Q: What does B3LYP give for AlVTe2O8 [P21/c, monoclinic]?
A: The lattice constant a is 8.473 Å, the lattice constant b is 4.881 Å, the lattice constant c is 17.882 Å and the cell angle β is 112.05 degrees.
Measurements on AlVTe2O8 (P21/c) find a = 7.935 Å (298 K, X-ray diffraction, on the paper's own axes).

Task: estimate the optB88-vdW result for CeB4 [P4/mbm, tetragonal].
Answer: formation energy -0.62 eV/atom

Task: estimate the B3LYP result for cubic double perovskite Ba2MgWO6 (remark: without LO-TO splitting).
Answer: highest zone-center phonon 803 cm-1
Experimentally, it has a highest zone-centre phonon of 812 cm⁻¹ (powder, Raman).

Task: estimate the PBE+D3 result for rock-salt RbBr [Fm-3m, cubic].
Answer: lattice constant a 6.886 Å
In experiments on RbBr (Fm-3m), a = 6.889 Å (fcc, 298 K).

Q: What does RPBE give for defect chalcopyrite CdIn2Te4?
A: The lattice constant a is 6.567 Å and the lattice constant c is 12.929 Å.
When it is measured, a = 6.205, c = 12.41 Å (defect chalcopyrite, 298 K).

Task: estimate the rev-vdW-DF2 result for Mn2O3 [Pbca] (remark: in its own antiferromagnetic order).
Answer: magnetic moment 0.00 μB/atom

Task: estimate the rev-vdW-DF2 result for Ti4O7 [P-1].
Answer: magnetic moment 0.07 μB/atom

Q: What does r²SCANh give for Bi3(TeO6)(BO3) [P63, hexagonal]?
A: The calculated least direct gap is 4.14 eV.

Q: What does BEEF-vdW give for B2 RuAl [Pm-3m, cubic]?
A: The lattice constant a is 3.010 Å.
In the lab, it shows a = 2.992 Å (quoted from Fleischer et al.).

Task: estimate the revPBE+D3 result for C15 LuRh2.
Answer: formation energy -0.71 eV/atom

Q: What does revPBE+D3 give for Ba2GaSe4 [P21/c, monoclinic]?
A: The formation energy is -1.46 eV/atom.

Task: estimate the MS2 result for perovskite TbMnO3.
Answer: lattice constant a 5.857 Å, lattice constant b 7.330 Å and lattice constant c 5.235 Å
As measured, TbMnO3 (Pnma) has a = 5.302, b = 5.856, c = 7.4 Å (orthorhombic distorted perovskite, 300 K, Pbnm setting, powder neutron diffraction, on the paper's own axes).

Task: estimate the r2SCAN result for beta-UO3 [P21].
Answer: volume 15.4 Å³/atom
Experimentally, UO3 (Pm-3m) has a volume of 17.82 Å³/atom (diffraction).

Q: What does r²SCAN+rVV10 give for tetragonal BiOBr [P4/nmm] (remark: the highest polar mode's)?
A: The TO phonon at Γ is 474 cm⁻¹.

Task: estimate the r²SCANh result for InAs.
Answer: calculated least direct gap 0.53 eV
Experiment gives it a band gap of 0.36 eV (zinc blende).

Q: What does r²SCANh give for KCu4AsS4 [P21, monoclinic]?
A: The volume is 19.5 Å³/atom.
In the lab, it shows a volume of 19.65 Å³/atom (293 K, diffraction).

Q: What does SCAN give for AuCl3 [P21/c, monoclinic]?
A: The volume is 27.3 Å³/atom.
In the lab, AuCl3 (P21/c) shows a volume of 26.81 Å³/atom (diffraction).

Q: What does AM05 give for hcp Lu?
A: The bulk modulus is 49 GPa.
As measured, Lu (P63/mmc) has a bulk modulus of 48 GPa (293 K, adiabatic).

Q: What does revPBE give for layered perovskite La2Ti2O7 [P21, monoclinic]?
A: The calculated least direct gap is 3.05 eV.
Measurements on it find a band gap of 3.8 eV (monoclinic perovskite).

Task: estimate the DD-RSH-CAM with spin-orbit coupling result for chalcopyrite AgAlSe2 (at the r²SCAN equilibrium geometry).
Answer: calculated band gap 2.85 eV
In experiments on it, the band gap is 2.7 eV (powder, diffuse reflectance).

Task: estimate the LDA result for BaNd2CuO5 [P4/mbm] (remark: 4f moments left out).
Answer: spin moment of Cu 0.53 μB

Q: What does revTPSS give for Zn2In2S5 [R3m, rhombohedral]?
A: The volume is 22.2 Å³/atom.
Experimentally, it has a volume of 22.00 Å³/atom (diffraction).

Q: What does revTPSS give for NiTa2O6 [P42/mnm, tetragonal] (remark: in its own antiferromagnetic order)?
A: The magnetic moment is 0.00 μB/atom.

Q: What does SCAN give for LiV3O8 [P21/m, monoclinic]?
A: The volume is 11.1 Å³/atom.
As measured, it has a volume of 11.48 Å³/atom (diffraction).

Task: estimate the BLYP result for cubic Sc2O3 [Ia-3, cubic].
Answer: lattice constant a 9.974 Å
Experimentally, it has a = 9.79 Å (D5_3 (bixbyite type)).

Task: estimate the r2SCAN result for La3Ni [Pnma, orthorhombic].
Answer: cohesive energy 4.27 eV per atom

Q: What does revPBE+D3 give for α-Bi2O2(SeO3) (remark: of the electrons alone, at long wavelengths)?
A: The refractive index is 2.28 and the birefringence is 0.132.

Task: estimate the PBE result for rhombohedral GaF3.
Answer: calculated least direct gap 4.65 eV
In the lab, it shows a band gap of 9.8 eV.

Task: estimate the revTPSS result for Heusler Co2FeGe [Fm-3m].
Answer: spin moment of Co 1.43 μB and spin moment of Fe 2.91 μB
When Co2FeGe (Fm-3m) is measured, the ordered moment is 2.56 μB (for Fe, 5 K, powder neutron diffraction).

Q: What does r²SCAN0 give for LiZnPO4 [Cc]?
A: The calculated band gap is 7.49 eV.

Task: estimate the vdW-DF3-opt2 result for C15 ZrFe2 [Fd-3m, cubic].
Answer: bulk modulus 166 GPa
Experimentally, it has a bulk modulus of 148.2 GPa (C15 Laves, polycrystal, corrected for porosity, ultrasonic pulse-echo).

Task: estimate the QSGW result for wurtzite-stannite Li2CdGeS4 (at the r²SCAN equilibrium geometry).
Answer: calculated least direct gap 4.70 eV
Experiment gives it a band gap of 3.05 eV (powder, diffuse reflectance).